Crystal & Space group & System & Theory & Remark & Result & measured \\
\hline
Al4N2AsSb & Pmm2, #25 & - & DFT-PBEsol & without LO-TO splitting & highest Γ-point phonon frequency 656 1/cm & - \\
Cu5Ge & P2/m, #10 & - & r²SCAN+SOC & - & N(E) within ~0.4 eV of E_F 0.298 states/eV per atom & - \\
BAlAs2 & Pmm2, #25 & under biaxial strain of +3% in the (001) plane & DD-RSH-CAM & - & calculated band gap 0.8 eV & - \\
Hf4RhGa & P4/mmm & - & PET-MAD-S 1.6 (machine-learned potential) & without LO-TO splitting & highest Γ-point phonon frequency 179 1/cm & - \\
DySc4 & I4/mmm, #139 & - & DFT-HSE06 & - & calculated band gap 0.0 eV & - \\
L12 TiRh3 & - & -3% uniaxial strain parallel to [111] & DFT-HSE06 & - & volume per atom 14 Å³ per atom & unstrained TiRh3 (Pm-3m): volume 13.96 Å³/atom (diffraction) \\
SnSiGe2 & Pmm2, #25 & - & DFT-HSE06 & doubtful: the gap is so narrow that the bands may be crossed or inverted & calculated direct band gap 0.458 eV & - \\
LuNi2Si2 & I4/mmm, #139 & -2% uniaxial strain parallel to [100] & DFT-HSE06 & - & N(E) within ~0.2 eV of E_F 0.425 states/eV per atom; strain energy per atom 3.424 meV atom⁻¹; uniaxial stress (+ tensile, − compressive) -3.759 GPa & - \\
Pd2RhAl & P4/mmm, #123 & - & PET-OMat-S (machine-learned potential) & - & volume per atom 15 Å³ per atom & - \\
Rb3SeO4F & P-43m, #215 & - & DFT-PBEsol & - & static dielectric constant κ 6 & - \\
Al5P2As3 & Cm, #8 & external pressure of 6 GPa & DFT-HSE06 & - & volume per atom 21 Å³ per atom & - \\
MgHgS2 & Pmmn & - & DFT-r2SCAN & - & calculated band gap 0.0 eV & - \\
CuC4N3 & Ima2, #46 & - & GAM & doubtful & hole effective mass (harmonic mean over directions) 1.648 mₑ & - \\
LiBC4As4 & P-43m, #215 & - & DFT-PBEsol & - & ΔE_f 1.2 eV/atom & - \\
SrLa2SnO6 & R3, #146 & - & HSEsol+SOC & - & calculated band gap 5.1 eV & - \\
HfTiHg & P4/nmm, #129 & - & PET-OMAD-S (machine-learned potential) & - & bulk modulus B 108 GPa & - \\